Simulation summary

According to MACE-MPA-0 (machine-learned potential), Zr2TiSnS2Se6 (P1) (remark: doubtful: it includes the strain energy of another functional's geometry) has a formation energy of -1.0 eV/atom.

At the HSE06@PBE level, Al4 As3 P1 (R3m) shows a calculated max. energy gap near EF of 2.055 eV and a calculated gap between the highest occupied and lowest unoccupied levels of 2.055 eV.

According to r²SCAN, the Ag1 As1 Ca1 O4(100) surface (I-4) (11.1 Å thick) has a conduction band minimum below the vacuum level of 3.8 eV.

At the PET-MAD-S 1.6 (machine-learned potential) level, Al5 As3 Sb2 (Imm2) shows a lowest zone-center optical phonon frequency (negative if imaginary) of 59.60 1/cm.

At the LDA level, a sheet of Cd1 Pb3 S1 Se3 shows a calculated max. energy gap near EF of 1.078 eV and a calculated gap between the highest occupied and lowest unoccupied levels of 1.078 eV.

At the r²SCAN level, v_{O}^0 (site 2 of 4) in Cd1 O7 Zn6 (C2) (relative to the pure elements, supercell of 28 atoms) shows a formation enthalpy of 4.2 eV.

At the r2SCAN+SOC level, the C2 Nb1 Ta1(101) surface (I4_1/amd) (4.0 Å thick) shows a calculated band-gap energy of 0.0 eV.

At the r²SCAN level, Ga_{Zn} in Ir2 Pd1 Sc4 Zn1 (R-3m) (1 out of 4) shows a density of states within about 0.4 eV of the Fermi energy of 0.508 states/eV per atom.

According to HSEsol, Ag3 Al2 Cu1 Ni2 (Pmm2) has a calculated band-gap energy of 0.0 eV.

At the PET-OMAD-S (machine-learned potential) level, Au6 Ge7 In2 Sn1 Sr4 (I-42m) shows a formation energy of -0.5 eV/atom.

At the rVV10 level, Bi_{Re} in Nb2 Re1 Se8 W1 (Pmm2) (1 out of 4) shows an energy of substitution of 0.6 eV.

At the optB86b-vdW level, Ga substituting for Cd in CdO (Fm-3m) (1 in 16) shows a density of states within about 0.4 eV of the Fermi energy of 0.039 states/eV per atom.

At the GGA-PBEsol level, D022 VPt3 (I4/mmm) shows a unit cell dimension a of 3.840 Å, a c of 7.808 Å, a ρ of 18.35 g/cm^3, an avg. NN distance rNN of 2.715 Å and an average distance from Pt to its 12 nearest neighbors of 2.731 Å. Experiment gives it a = 3.839 Å (X-ray powder diffraction).

According to MGGAC, the Ca1 Cu2 Si1(10-10) surface (P6_3/mmc) (10.5 Å thick) has a calculated band-gap energy of 0.0 eV.

According to r2SCAN+D3(BJ), BiSb2Te3 (P-3m1) has a unit cell dimension a of 4.344 Å and a c of 24.21 Å.

According to GGA-PBEsol, a neutral Pd interstitial in Ba2SrPd9 (C2/m) (36-atom cell, from the pure elements) (remark: doubtful: it relaxed to a cell whose proportions differ from the given one's by over 8%) has a formation enthalpy of 1.7 eV.

At the r²SCAN level, Fe1 Mn3 Ni2 (P4/mmm) (remark: doubtful: it relaxed to a cell whose proportions differ from the given one's by over 8%) shows a stiffness matrix element C13 of 109.4 GPa, a stiffness matrix element C33 of 146.1 GPa, a stiffness matrix element C44 of 137.7 GPa, a largest on-site spin moment of 3.769 μ_B and a polycrystalline Poisson's ratio ν (Hill average) of 0.245.

According to ωB97X, Hg8Se3STe4 (C2) (remark: doubtful: it includes the strain energy of another functional's geometry) has a mixing energy relative to Hg2SeTe and Hg2STe in the I-42d structure of 1.100 meV atom⁻¹.

At the sX-LDA level, Cu7 Ga1 Pt8 (P2/m) (dopants on mutually distant sites) shows a density of states within about 0.4 eV of the Fermi energy of 0.270 states/eV per atom.

At the LDA level, the N1 Ti2 Zn1(001) surface (Cmcm) (4.1 Å thick) shows a density of states within about 0.2 eV of the Fermi energy of 0.725 states/eV per atom.

According to optB86b-vdW, Nb_{Si} in dizirconium silicide (I4/mcm) (1 out of 8) has a density of states within about 0.4 eV of the Fermi energy of 0.759 states/eV per atom.

According to MACE-MPA-0 (machine-learned potential), v_{N}^0 (next to 2 Hf and 4 Ti) in Hf3 N4 Ti1 (P4/mmm) (relative to the pure elements, supercell of 32 atoms) has a formation enthalpy of 2.9 eV.

At the r2SCAN+SOC level, the Au1 La2 Si2 Zn1(11-20) surface (P-6m2) (10.6 Å thick) shows a surface energy per unit area of 1.3 J/m².

According to r²SCAN, the Ca1 Ga2 Ru1(100) surface (Pnma) (11.0 Å thick) has a density of states within about 0.2 eV of the Fermi energy of 0.469 states/eV per atom.